Calculated properties

crystal	space group	case	theory	remark	result	measured
SnGe6Si	Pm	-	MACE-MPA-0 (machine-learned potential)	-	E_f 0.04 eV/atom	-
PbSiO3	Pm-3m	-	GGA-PBE	-	computed direct gap Eg,dir 3.261 eV	-
Fe5Ni	P-3m1, no. 164	-	GGA-PBEsol	-	net magnetic moment μ 2.23 μ_B/atom	-
Cd2SSe	P4/mmm, no. 123	-	MACE-MPA-0 (machine-learned potential)	-	volume per atom 22.3 A^3/atom	-
SiC	P3m1, no. 156	at 2 GPa	rev-vdW-DF2	-	volume per atom 10.8 A^3/atom	SiC (27-layer polytype, R3m) at ambient pressure: volume 10.34 Å³/atom (diffraction)
GaAl3B2N6	P3m1, no. 156	at 8 GPa	GGA-PBEsol	-	volume per atom 8.8 A^3/atom	-
inverse spinel MgGa2O4	Imma	-2.4% uniaxial strain along [010]	GGA-PBE	doubtful	directionally averaged hole effective mass (harmonic mean) 1.636 m_e	-
W4AlC3	P63/mmc	-	r²SCAN	-	density of electronic states g(E) within roughly 0.4 eV on either side of the Fermi level 0.567 states/eV per atom	-
Pb2CGe	P-6m2, no. 187	-	LDA	doubtful: the k-mesh, or the interpolation on it, may be too coarse	density of electronic states g(E) within roughly 0.2 eV on either side of the Fermi level 0.840 states/eV per atom; average band velocity magnitude at EF 4.767 10⁵ m/s	-
PbMgSe2	P3m1, no. 156	lattice parameters set to PbCdSe2 values	rev-vdW-DF2	-	directionally averaged hole effective mass (harmonic mean) 0.839 m_e	-
InGaP2	P3m1, no. 156	ε_biax = +0.8% in the (0001) plane	GGA-PBE	without LO-TO splitting	top zone-centre optical mode 336 1/cm	unstrained InGaP2 (alloy, F-43m): highest zone-centre phonon 372 cm⁻¹ (infrared transmission)
Cu2ZnGeTe4	I-4	-0.8% biaxial strain in the (001) plane	GGA-PBEsol	-	volume per atom 26.4 A^3/atom	-
SrHfCu10	P6/mmm, no. 191	ε_biax = -0.75% in the (10-10) plane	GGA-PBEsol	doubtful	strain perpendicular to the (10-10) plane 0.770 %	-
NaO	P-62m, no. 189	-	LDA	-	volume per atom 11.4 A^3/atom	volume 12.40 Å³/atom (diffraction)
W2MoSi6	C222, no. 21	ε_biax = -1% in the (001) plane	GGA-PBE	-	volume per atom 13.5 A^3/atom	-
TiRuPb	P-62m	at 2 GPa	GGA-PBEsol	-	density of electronic states g(E) within roughly 0.2 eV on either side of the Fermi level 0.650 states/eV per atom	-
NbTa2Si6	C222	on the lattice of NbV2Si6	GGA-PBEsol	-	computed electronic band gap 0.00 eV	-
PtCdSeTe	P4/mmm, no. 123	-	r2SCAN+SOC	-	density of electronic states g(E) within roughly 0.2 eV on either side of the Fermi level 0.333 states/eV per atom	-
RhCo	R-3m, no. 166	-	GGA-PBEsol	-	volume per atom 12.3 A^3/atom	-
YLaSi2O7	C2	-	MACE-MPA-0 (machine-learned potential)	-	incompressibility 121 GPa	-
CoAg	P-6m2, no. 187	-	PET-OMat-S (machine-learned potential)	-	E_f 0.44 eV/atom	-
TiCo2NiSi2	Pmc21, no. 26	under uniaxial strain of +1.5% in the [100] direction	GGA-PBEsol	-	maximum first-shell bond length around titanium 2.708 Å; average Poisson strain -0.613 %	-
Cd3MnS4	Amm2, no. 38	-	GGA-PBE	-	net magnetic moment μ 0.62 μ_B/atom	-
AgSn	Pm-3m, no. 221	-	r2SCAN+D3(BJ)	doubtful: it includes the strain energy of another functional's geometry	energy relative to the P3m1 phase 21.78 meV atom⁻¹	-